First-principles data

At the r²SCAN+D3(BJ) level, NbSTe in P-6m2 shows a formation enthalpy of -0.8 eV/atom.
According to AM05, MnBi in P63/mmc (-1.5% biaxial strain in the (11-20) plane) has a net magnetization of 1.7 Bohr magnetons per atom. In the lab, MnBi (P63/mmc) shows a net moment of 2.05 μB/atom (at 5 K, by magnetometry, on a single crystal).
At the PET-OMat-S (machine-learned potential) level, ScVAlC in P-6m2 shows a formation enthalpy of -0.5 eV/atom.
At the GGA-PBEsol level, Ir4SiGe3 in R3 shows a bulk modulus K of 239 GPa.
According to GGA-PBEsol, CdSnGe2As4 in Cm has an avg. NN distance at the As site (2 neighbors) of 2.486 Å.
At the SevenNet-l3i5 (machine-learned potential) level, SnCu2Au in Ama2 (remark: doubtful: it relaxed to a cell whose proportions differ from the given one's by over 8%) shows a formation enthalpy of 0.0 eV/atom.
At the rigid-ion Morse (force field) level, TiGeO4 in Cmmm shows a bulk modulus K of 253 GPa.
At the rigid-ion Morse (force field) level, SnSiO4 in P2 shows a lowest optical-branch frequency at the BZ center (negative for an imaginary mode) of 48.05 1/cm.
At the GGA-PBE level, Ni3Co4Mn in P-4m2 shows a DOS within ~0.2 eV of E_F of 1.025 states/eV per atom, a spin polarisation of the electronic states near the Fermi level of -51.25 % and a maximum site-projected spin moment of 3.009 μB.
At the PET-OMat-S (machine-learned potential) level, TaBaO3 in Pm-3m (biaxially strained by -2% in the (001) plane) shows a strain energy of 13.91 meV atom⁻¹ and a mean in-plane stress σ_∥ (positive = tensile) of -8.347 GPa.
According to r²SCAN+D3(BJ), delafossite CuScO2 in R-3m (remark: doubtful) has a m_h* (harmonic average over directions) of 0.952 m0.
According to revPBE, sodium bismuth disulfide in R-3m (biaxially strained by +0.75% in the (0001) plane) has a computed E_gap of 1.5 eV. When NaBiS2 (alloy, Fm-3m) is measured, the band gap is 1.4 eV (nanostructure, optical absorption).
According to GGA-PBEsol, silver(I) bromide in F-43m has a volumetric mass density of 5.385 g/cm^3, an avg. NN distance r_NN of 2.659 Å, an a-axis lattice constant of 6.141 Å and an avg. NN distance at the Ag site (4 neighbors) of 2.659 Å. In experiments on AgBr (Fm-3m), the density is 6.5 g/cm³ (298 K).
According to GGA-PBEsol, In2Cd3GeO8 in Cm (biaxially strained by -0.5% in the (001) plane) has a first-shell O bond distance (max.) of 2.251 Å and a perpendicular strain ε_⊥ along the (001) normal of 0.791 %.
At the r²SCAN level, antifluorite dilithium telluride (under an applied pressure of 2 GPa) shows a conduction-band effective mass of 0.34 m0.
At the GGA-PBEsol level, cubic strontium titanium oxide in Pm-3m (uniaxial strain ε = +1.2% along [111]) shows a strain energy of 1.591 meV atom⁻¹ and a uniaxial stress σ (positive in tension) of 3.522 GPa.
At the GGA-PBE level, a sheet of Zr2VWSe8 (remark: not the ground state) shows a workfunction of 5.2 eV.
According to GGA-PBE, Ta2AgLiO6 in R3 has a conduction-band effective mass of 0.99 m0.
At the GGA-PBE level, PbTlBr3 in Pm-3m shows a formation enthalpy of -0.9 eV/atom.
At the GGA-PBE level, Ta2CN in Pmmm shows a volume of 11 Å³ per atom.
According to AM05, matlockite-type BaFCl has a stiffness matrix element C33 of 66.14 GPa, a stiffness matrix element C44 of 18.93 GPa, a Poisson's ratio (Hill) of 0.310, a longitudinal sound velocity v_l (polycrystalline) of 4.033 km s⁻¹, a shear sound speed (polycrystalline) of 2.117 km s⁻¹ and a Debye temperature Θ_D from the average sound velocity of 247.1 K. Measurements on it find a C33 of 65.6 GPa (sound velocities) and a C44 of 20.4 GPa (sound velocities).
According to r²SCAN, molybdenum diarsenide in C2/m ([001]–[010] shear strain: +5.4%) has a DOS within ~0.2 eV of E_F of 0.312 states/eV per atom, a strain energy of 11.52 meV atom⁻¹ and a shear component of the stress tensor of 3.980 GPa.
According to PET-OMat-S (machine-learned potential), AgMnAl2 in P4/mmm has a lowest optical-branch frequency at the BZ center (negative for an imaginary mode) of 75.64 1/cm.
At the PBE+D3(BJ) level, a 2D form of V2Mo2Se3Te5 (remark: doubtful) shows a workfunction of 4.7 eV.